Formula & Symmetry & expt. & Method & Result \\
\hline
Hg2TeO3 & Pma2 & volume 19.69 Å³/atom (diffraction) & r2SCAN+rVV10 & atomic volume 19 Å^3/atom \\
wurtzite GaSb & P6_3mc, hexagonal & GaSb (F-43m): hole mass 0.39 m_e (300 K) & r2SCAN+rVV10, averaged at 300 K & average hole effective mass 0.40 m₀ \\
spinel MgSc2Se4 & Fd-3m & - & r2SCAN+rVV10 & low-frequency dielectric constant 14 \\
La3AlO6 & Cmc21 & - & r2SCAN & ε_∞ 3.90; lowest zone-centre optical mode frequency 66 cm-1; frequency of the highest optical mode at the Γ point (LO–TO splitting included) 758 cm-1; average frequency ω_avg of the polar lattice vibrations 191 cm-1 \\
NaAgTa2O6 & R3, rhombohedral & - & r2SCAN & D_calc 8.15 g/cm3; ΔE vs. competing phases 5 meV atom⁻¹; atomization energy per atom 6.25 eV per atom \\
TaSeS & P-3m1, trigonal & - & r2SCAN+rVV10 & D_calc 7.77 g/cm3; atomization energy per atom 5.75 eV per atom; density of states at the Fermi energy 0.541 per eV per atom \\
RuOsIrBe & P4mm & - & r2SCAN & ΔH_f -0.2 eV per atom \\
Ba2CuPtF2 & R3m, rhombohedral & - & r2SCAN & ΔH_f -2.3 eV per atom \\